DFT results

crystal, space group, case, method, remark, result, expt.
Ga₄PAs₃, "I4̄2m, No. 121", -, PET-OMat-S (machine-learned potential), -, volume per atom 23.0 Å3/atom, -
PtNi3Al4, R3, -, MACE-MPA-0 (machine-learned potential), -, K0 165 GPa, -
In4AlN3As2, R3m, -, PET-OMat-S (machine-learned potential), without LO-TO splitting, highest optical phonon frequency at Γ 672 1/cm, -
half-Heusler FeTaSb, -, -, WC, -, C44 80.17 GPa; VRH Poisson's ratio 0.284; aggregate compressional wave velocity VP 5.212 km s⁻¹; vt (polycrystal) 2.860 km s⁻¹; θD from the mean sound velocity 369.1 K, -
delta′-NbN, "P6₃/mmc, No. 194", -, DFT (PBEsol), -, volume per atom 10.6 Å3/atom, volume = 10.55 Å³/atom (diffraction)
C₂Si₃, "R3m, No. 160", -, DFT (PBE), -, mass per unit volume 3.043 g/cm³; average nearest-neighbor distance 1.966 Å; a-axis lattice constant 2.893 Å; unit-cell edge length c 48.89 Å; average of the 4 shortest interatomic distances from the C site 1.767 Å, -
AgCu₃NiCo₃, "P6̄m2, No. 187", -, DFT (PBEsol), -, mass per unit volume 9.518 g/cm³; average nearest-neighbor distance 2.485 Å; a-axis lattice constant 5.079 Å; unit-cell edge length c 4.170 Å; average of the 12 shortest interatomic distances from the Ag site 2.559 Å, -
Ge₂SeTe, -, "sheet, +2% uniaxial strain in its plane, at right angles to a shortest lattice vector", DFT-LDA, -, hole eff. mass (directional harmonic avg.) 0.195 m_0, -
AlB₃N₄, "P6̄m2, No. 187", -, PBE0, -, calculated direct band gap 5.690 eV, -
TaTiCN, "R3m, No. 160", at 6 GPa, DFT (PBEsol), -, calculated electronic band gap 0.00 eV, -
Ir₆ZrHfB, "P4mm, No. 99", -, DFT-LDA, -, calculated electronic band gap 0.00 eV, -
SnGeF₈, -, "sheet, on the lattice of TiSnF8", HSEsol, -, E_vac − E_CBM 6.33 eV, -
CoCdO₂, "R3m, No. 160", -, DFT (PBE), not the ground state, volume per atom 14.2 Å3/atom, -
delafossite CuTaN2, R-3m, -, mBJ, -, calculated direct band gap 0.861 eV, -
MnPS₃, "C2/m, No. 12", -3% uniaxial strain along [100], DFT-LDA, -, largest atomic spin magnetic moment 3.966 μB, "unstrained MnPS3 (C2/m): ordered moment = 4.43 μB (for Mn, by neutron diffraction)"
hexagonal Ge2Sb2Te5, P-3m1, -, PBE0@PBE, "doubtful: the k-points may have missed a band edge, or a crossing of bands", calculated electronic band gap 0.99 eV, optical gap = 0.5 eV (hexagonal)